{"formula": "Mn4Pt3", "sg": "R3", "case": "at 20 GPa", "xc": "HSE12s", "remark": "not the ground state", "density of states N(E) averaged over approximately EF ± 0.2 eV [states/eV per atom]": 0.373, "spin polarisation near the Fermi level [%]": -28.65, "max. atomic spin moment ms [μB]": 4.382}
{"formula": "D019 Ir3Mo", "case": "-1% biaxial strain in the (0001) plane", "xc": "EV93", "remark": "doubtful: the average over energy may be far from the value at the Fermi level itself, and can even change the other way", "density of states N(E) averaged over approximately EF ± 0.2 eV [states/eV per atom]": 0.596}
{"formula": "HgCd2Se3", "sg": "I4/mmm", "xc": "DFT (LDA)", "density of states N(E) averaged over approximately EF ± 0.2 eV [states/eV per atom]": 0.381}
{"formula": "Au4BSi", "sg": "C2/m", "xc": "hybrid DFT (HSE06)", "density of states N(E) averaged over approximately EF ± 0.2 eV [states/eV per atom]": 0.245}
{"formula": "NpP", "sg": "P-6m2", "xc": "r2SCAN-L", "density of states N(E) averaged over approximately EF ± 0.2 eV [states/eV per atom]": 1.802, "average Fermi velocity [10⁵ m/s]": 1.310, "spin polarisation near the Fermi level [%]": 94.77, "max. atomic spin moment ms [μB]": 3.795, "relative energy (rocksalt phase = 0) [meV per atom]": 334.5, "measured": "NpP (NaCl type, Fm-3m): ordered moment = 1.8 μB (for Np, smaller of two moments in 3+3- structure)"}
{"formula": "Sr2HfBiO6", "sg": "R3", "xc": "DFT (PBEsol)", "density of states N(E) averaged over approximately EF ± 0.2 eV [states/eV per atom]": 0.286}
{"formula": "Sn2MgP2", "sg": "R-3m", "xc": "PBEsol+SOC", "density of states N(E) averaged over approximately EF ± 0.2 eV [states/eV per atom]": 0.276}
{"formula": "GaAg2Ca3", "sg": "P4/mmm", "xc": "DFT (PBEsol)", "density of states N(E) averaged over approximately EF ± 0.2 eV [states/eV per atom]": 0.609, "G_VRH [GPa]": 22.71, "E_Hill [GPa]": 58.37, "C13 [GPa]": 35.87, "C44 [GPa]": 34.25, "polycrystalline Poisson's ratio ν (Hill average)": 0.285}
{"formula": "Al2RuB2", "sg": "P4/mbm", "xc": "DFT (r2SCAN)", "density of states N(E) averaged over approximately EF ± 0.2 eV [states/eV per atom]": 0.214, "G_VRH [GPa]": 124.4, "E_Hill [GPa]": 314.1, "C11 [GPa]": 514.4, "C12 [GPa]": 105.4, "C13 [GPa]": 92.12}
{"formula": "CuPtCoTi", "sg": "Pmmm", "case": "at 6 GPa", "xc": "DFT (PBEsol)", "density of states N(E) averaged over approximately EF ± 0.2 eV [states/eV per atom]": 0.243, "average Fermi velocity [10⁵ m/s]": 3.447}
{"formula": "MoV4Ti", "sg": "F-43m", "xc": "DFT (LDA)", "remark": "doubtful: the average over energy may be far from the value at the Fermi level itself, and can even change the other way", "density of states N(E) averaged over approximately EF ± 0.2 eV [states/eV per atom]": 1.632}
{"formula": "MnRbP", "sg": "P4/nmm", "xc": "DFT (PBEsol)", "density of states N(E) averaged over approximately EF ± 0.2 eV [states/eV per atom]": 0.812, "spin polarisation near the Fermi level [%]": -50.79, "max. atomic spin moment ms [μB]": 1.664, "magnetocrystalline anisotropy energy (positive for an easy axis) [meV per atom]": 0.057, "volumetric magnetocrystalline anisotropy Kmc (positive for easy axis, negative for easy plane) [MJ/m³]": 0.344, "orbital magnetic moment of the most magnetic element [μB]": 0.028, "measured": "ordered moment = 3.87 μB (powder, for Mn, 12.5 K, neutron diffraction)"}
{"formula": "VPt", "sg": "Pm-3m", "case": "on the lattice of TiPt", "xc": "DFT (r2SCAN)", "density of states N(E) averaged over approximately EF ± 0.2 eV [states/eV per atom]": 1.247, "average Fermi velocity [10⁵ m/s]": 3.068, "spin polarisation near the Fermi level [%]": 50.21, "max. atomic spin moment ms [μB]": 2.173}
{"formula": "Mn4YBaP4", "sg": "P4/mmm", "case": "at 3 GPa", "xc": "DFT (LDA)", "density of states N(E) averaged over approximately EF ± 0.2 eV [states/eV per atom]": 0.584, "spin polarisation near the Fermi level [%]": -27.22, "max. atomic spin moment ms [μB]": 1.576}
{"formula": "Mn3Ru4Zn", "sg": "R-3m", "case": "on the lattice of Ta3Ru4Zn", "xc": "DFT (r2SCAN)", "remark": "doubtful", "density of states N(E) averaged over approximately EF ± 0.2 eV [states/eV per atom]": 0.760, "spin polarisation near the Fermi level [%]": 33.70, "max. atomic spin moment ms [μB]": 3.843}
{"formula": "Cu7Fe", "sg": "Fm-3m", "xc": "vdW-DF2", "remark": "not the ground state", "density of states N(E) averaged over approximately EF ± 0.2 eV [states/eV per atom]": 0.824, "spin polarisation near the Fermi level [%]": -69.77, "max. atomic spin moment ms [μB]": 2.570}
{"formula": "Sn2Cd2STe3", "sg": "P4/mmm", "case": "on the lattice of Pb2Sn2STe3", "xc": "DFT (LDA)", "density of states N(E) averaged over approximately EF ± 0.2 eV [states/eV per atom]": 0.257}
{"formula": "Zn4Pd3CoSr2", "sg": "P-4m2", "xc": "DFT (PBEsol)", "density of states N(E) averaged over approximately EF ± 0.2 eV [states/eV per atom]": 0.542, "spin polarisation near the Fermi level [%]": -30.12, "max. atomic spin moment ms [μB]": 0.520}
{"formula": "AlPtYGe", "sg": "Cmcm", "case": "on the lattice of LaPtAlGe", "xc": "DFT (PBEsol)", "density of states N(E) averaged over approximately EF ± 0.2 eV [states/eV per atom]": 0.599}
{"formula": "ψ-In2Au3", "case": "+0.8% biaxial strain in the (10-10) plane", "xc": "TM", "density of states N(E) averaged over approximately EF ± 0.2 eV [states/eV per atom]": 0.277}
{"formula": "CuAuSn6", "sg": "R-3", "xc": "optB88-vdW", "density of states N(E) averaged over approximately EF ± 0.2 eV [states/eV per atom]": 0.453}
{"formula": "Fe2WCSn", "sg": "P4/mmm", "case": "+1% biaxial strain in the (001) plane", "xc": "BLYP", "density of states N(E) averaged over approximately EF ± 0.2 eV [states/eV per atom]": 0.605, "spin polarisation near the Fermi level [%]": -47.42, "max. atomic spin moment ms [μB]": 1.928}
{"formula": "MgCr4", "sg": "I4/m", "xc": "LAK", "density of states N(E) averaged over approximately EF ± 0.2 eV [states/eV per atom]": 0.764}
{"formula": "CuPt6Zr", "sg": "P4/mmm", "case": "at 4 GPa", "xc": "DFT (PBEsol)", "density of states N(E) averaged over approximately EF ± 0.2 eV [states/eV per atom]": 0.832}
{"formula": "LiNi3C", "sg": "Pm-3m", "xc": "MS-PBEl", "density of states N(E) averaged over approximately EF ± 0.2 eV [states/eV per atom]": 0.664, "spin polarisation near the Fermi level [%]": 49.34, "max. atomic spin moment ms [μB]": 0.277}
{"formula": "Ni2PdPtMn2", "sg": "P4/mmm", "case": "at 2 GPa", "xc": "PBEsol+SOC", "density of states N(E) averaged over approximately EF ± 0.2 eV [states/eV per atom]": 1.044, "max. atomic spin moment ms [μB]": 3.532, "max. abs. orbital moment on a single atom [μB]": 0.040}
{"formula": "Cu2NiIr", "sg": "C2/m", "case": "+2% biaxial strain in the (100) plane", "xc": "DFT (r2SCAN)", "density of states N(E) averaged over approximately EF ± 0.2 eV [states/eV per atom]": 0.989, "average Fermi velocity [10⁵ m/s]": 2.825, "strain energy [meV per atom]": 13.14, "mean in-plane stress (negative in compression) [GPa]": 8.231}
{"formula": "PdIrGe", "sg": "P4/nmm", "case": "+1% biaxial strain in the (100) plane", "xc": "DFT (r2SCAN)", "density of states N(E) averaged over approximately EF ± 0.2 eV [states/eV per atom]": 0.612, "strain energy [meV per atom]": 2.213, "mean in-plane stress (negative in compression) [GPa]": 2.260}
{"formula": "PdTi5", "sg": "P4/mmm", "xc": "DFT (r2SCAN)", "density of states N(E) averaged over approximately EF ± 0.2 eV [states/eV per atom]": 1.153}
{"formula": "L12 Al3Pu", "xc": "DFT (LDA)", "remark": "not the ground state", "density of states N(E) averaged over approximately EF ± 0.2 eV [states/eV per atom]": 1.957, "average Fermi velocity [10⁵ m/s]": 1.442, "spin polarisation near the Fermi level [%]": 71.79, "max. atomic spin moment ms [μB]": 4.689}
{"formula": "Pd2Co3Fe3", "sg": "P4mm", "xc": "DFT (PBEsol)", "density of states N(E) averaged over approximately EF ± 0.2 eV [states/eV per atom]": 0.685, "spin polarisation near the Fermi level [%]": -54.95, "max. atomic spin moment ms [μB]": 2.852}
{"formula": "Rh3VAs4", "sg": "Pm", "xc": "r2SCAN+SOC", "density of states N(E) averaged over approximately EF ± 0.2 eV [states/eV per atom]": 0.391, "max. atomic spin moment ms [μB]": 1.446, "max. abs. orbital moment on a single atom [μB]": 0.009}